First-principles data

## monoclinic Ge2SiN4 [Cc]
DFT (r2SCAN) results
remark: without LO-TO splitting
highest phonon wavenumber at q = 0 (without LO–TO splitting): 906 cm⁻¹

## trigonal Li3LaBi2 [P-3m1], +2% biaxial strain in the (0001) plane, other dimensions held
RPBE results
remark: without LO-TO splitting
highest phonon wavenumber at q = 0 (without LO–TO splitting): 310 cm⁻¹

## orthorhombic Sn2BiTaO6 [Amm2]
MACE-MPA-0 (machine-learned potential) results
remark: without LO-TO splitting
highest phonon wavenumber at q = 0 (without LO–TO splitting): 752 cm⁻¹

## Ba2NbTiO6 [P4/mmm]
MACE-MPA-0 (machine-learned potential) results
remark: without LO-TO splitting
highest phonon wavenumber at q = 0 (without LO–TO splitting): 464 cm⁻¹

## orthorhombic Hf3NbO8 [Pmm2]
MACE-MPA-0 (machine-learned potential) results
remark: without LO-TO splitting
highest phonon wavenumber at q = 0 (without LO–TO splitting): 694 cm⁻¹

## rhombohedral CsLiBi2O6 [R3]
MACE-MPA-0 (machine-learned potential) results
remark: without LO-TO splitting
highest phonon wavenumber at q = 0 (without LO–TO splitting): 557 cm⁻¹

## HfNiSi4 [R-3m]
PET-OMat-S (machine-learned potential) results
remark: without LO-TO splitting
highest phonon wavenumber at q = 0 (without LO–TO splitting): 393 cm⁻¹

## fluorite-type PtGa2 [Fm-3m]
DFT-PBEsol results
remark: without LO-TO splitting
highest phonon wavenumber at q = 0 (without LO–TO splitting): 162 cm⁻¹

## tetragonal SrTiO3 [P4mm], at 10 GPa
DFT-PBEsol results
remark: without LO-TO splitting
highest phonon wavenumber at q = 0 (without LO–TO splitting): 593 cm⁻¹
expt.: SrTiO3 (cubic perovskite, Pm-3m) at ambient pressure: highest zone-centre phonon 546 cm⁻¹ (earlier experimental reports)

## cubic Ca3CTe [Pm-3m], -2.25% uniaxial strain along [001], other dimensions held
DFT-PBEsol results
remark: without LO-TO splitting
highest phonon wavenumber at q = 0 (without LO–TO splitting): 411 cm⁻¹

## Pt2Si [I4/mmm], +1% biaxial strain in the (001) plane, other dimensions held
DFT-PBE results
remark: without LO-TO splitting
highest phonon wavenumber at q = 0 (without LO–TO splitting): 315 cm⁻¹

## monoclinic AlLuTa2O8 [P2]
MACE-MPA-0 (machine-learned potential) results
remark: without LO-TO splitting
highest phonon wavenumber at q = 0 (without LO–TO splitting): 799 cm⁻¹